r2SCAN run on ordered Zr2In0.5Al0.5 [P-6m2, #187] finished: calculated band gap = 0.00 eV
HSE06 run on ordered In2.5Ga0.5S4 [I-4, #82], 2 GPa finished: calculated band gap = 0.00 eV
HISS run on rock-salt CdS [Fm-3m], +0.5% biaxial strain in the (110) plane finished: calculated band gap = 1.64 eV; vs experimental value: unstrained CdS (wurtzite, zincblende): band gap 2.42 eV (300 K, direct)
LDA run on Ba-Zn compound Ba2Zn3 [R-3m, #166] finished: calculated band gap = 0.00 eV
LDA run on scandium yttrium nitride ScYN2 [P4/nmm, #129] finished: calculated band gap = 0.00 eV
GW (G₀W₀@r²SCAN) run on SnGe2Te6 [C2/c, #15] finished: calculated band gap = 1.23 eV
HSE06 run on Cd3STeSe [Cm] finished: calculated band gap = 1.27 eV
SCAN0 run on scandium aluminum nitride ScAl2N3 [Imm2, #44] finished: calculated band gap = 4.75 eV
HSE06+D3(BJ) run on CdGa2GeO6 [P-3m1, #164], cell parameters taken from CdGa2SnO6 finished: calculated band gap = 0.00 eV
HSE06 run on B7N5P2 [I-4m2] finished: calculated band gap = 1.58 eV
HISS run on V-Cr compound V5Cr3 [R32, #155] (remark: doubtful: it relaxed to a cell whose proportions differ from the given one's by over 8%) finished: calculated band gap = 0.00 eV
r2SCAN run on AlHf2Ti [P4/mmm] finished: calculated band gap = 0.00 eV
PBE0 run on B4PAs2Sb [Pmm2, #25] finished: calculated band gap = 2.06 eV
r²SCAN+SOC run on Ba-Cd-Cu-Zn compound BaCdCu2Zn [I-4m2, #119] finished: calculated band gap = 0.00 eV
PBE0 run on trigonal silver fulminate (AgNCO) [R-3, #148] finished: calculated band gap = 4.98 eV
HSE06 run on tellurium trioxide [Pnna, #52] finished: calculated band gap = 3.31 eV; vs experimental value: TeO3 (VF3-type rhombohedral (phase I, beta-TeO3), R-3c): band gap 3.25 eV (powder)
HSE12 run on Ca2HFCl2 [P-4m2, #115] finished: calculated band gap = 6.04 eV
HSE06 run on Y6WO12 [R-3], -2.4% uniaxial strain along [0001] finished: calculated band gap = 4.66 eV
HSE06 run on Ga4As3Sb [R3m] finished: calculated band gap = 0.38 eV; vs experimental value: GaAs0.75Sb0.25 (alloy, F-43m): band gap 1.08 eV (film, 300 K, photoemission)
PBEsol run on zinc gallium tin nitride ZnGa6SnN8 [P-42m, #111], cell parameters taken from ZnAl6SnN8 finished: calculated band gap = 1.15 eV
revTPSS run on Ta2Se [P4/nmm] finished: calculated band gap = 0.00 eV; vs experimental value: band gap 0 eV (a metal, no gap)
HSE06 run on sodium tin bromide [Cmc21, #36] finished: calculated band gap = 3.01 eV
PBEsol run on Ir-Ru compound IrRu3 [Pm-3m, #221] finished: calculated band gap = 0.00 eV
r2SCAN run on Ga4N3As [P3m1, #156], +3% biaxial strain parallel to (10-10) finished: calculated band gap = 0.00 eV
HISS run on Ta2Nb2CN3 [Amm2] finished: calculated band gap = 0.00 eV
PBEsol+DMFT run on rubidium vanadium fluoride Rb2VF4 [I4/mmm, #139] finished: calculated band gap = 3.90 eV
HSE06 run on Heusler MnCo2Ge, 10 GPa finished: calculated band gap = 0.00 eV; vs experimental value: MnCo2Ge (L21 Heusler, Fm-3m) at ambient pressure: band gap 0 eV (metallic, no gap)
LDA run on GaAl3BAs5 [R3m, #160], -1.5% biaxial strain parallel to (0001) finished: calculated band gap = 0.32 eV
r2SCAN run on ordered RbCl0.25Br0.75 [Pm-3m, #221], ε_[110] = +1.2%, uniaxial finished: calculated band gap = 4.99 eV
HSE06 run on Ru-Zn compound RuZn3 [Pmmm, #47] finished: calculated band gap = 0.00 eV
LDA run on ordered In0.625Al0.375P [Cm, #8] finished: calculated band gap = 1.16 eV
AM05 run on GaAuBi2 [R3m], at 6 GPa finished: calculated band gap = 0.00 eV